Simulation summary

## c-hafnia
DFT-PBE results
atomic volume: 10.9 Å³/atom
measured: volume = 11.15 Å³/atom (diffraction)